| compound | symmetry | case | theory | remark | result | measured |
|---|---|---|---|---|---|---|
| AlBN2 | - | (010) film, roughly 10 angstroms thick, using the ordered phase's crystallographic axes, outermost aluminum atoms replaced by indium | PBE | - | work function 4.10 eV | - |
| Sr2SbPSe6 | - | sheet | PET-MAD-S 1.6 (machine-learned potential) | - | highest zone-centre vibration of the computed cell 433.0 cm⁻¹ | - |
| WTa | No. 67 | (110) facet, 7.9 Å thin film | r2SCAN | - | density of states within about 0.2 eV of the Fermi level 0.888 states/eV per atom | - |
| HgCdSSe | No. 156 | - | PET-OMAD-S (machine-learned potential) | - | elastic constant C44 11.94 GPa; Poisson's ratio (Hill average) 0.380; longitudinal speed of sound in a polycrystal 3.308 km/s; transverse speed of sound in a polycrystal 1.457 km/s; elastic Debye temperature 163.9 K | - |
| CdCl2 | No. 166 | sheet, 2 monolayers | r2SCAN+rVV10 | - | calculated band gap 4.42 eV | bulk CdCl2 (R-3m): band gap = 6.4 eV (single crystal, near-normal-incidence reflectance) |
| ZrSn3Se8 | P-3m1 | sheet, 1 layer | revTPSS | - | electron affinity 5.79 eV | - |
| Ge2Se3S | No. 8 | - | B3LYP | doubtful: it includes the strain energy of another functional's geometry | energy of mixing from GeSe2 and GeS2 in the Ibam structure 0.260 meV/atom | - |
| graphite (C) | No. 194 | sheet, 2 monolayers | rev-vdW-DF2 | - | cleavage energy 0.39 J/m² | - |